Computed values

formula & symmetry & measured & theory & B$_{0}$ [GPa] \\
\hline
ZrSi5C6 & R3 & - & PET-OMAD-S (machine-learned potential) & 193 \\
NbP & I4$_{1}$md, No. 109 & bulk modulus = 207 GPa (synchrotron XRD in a diamond anvil cell) & optB88-vdW & 183 \\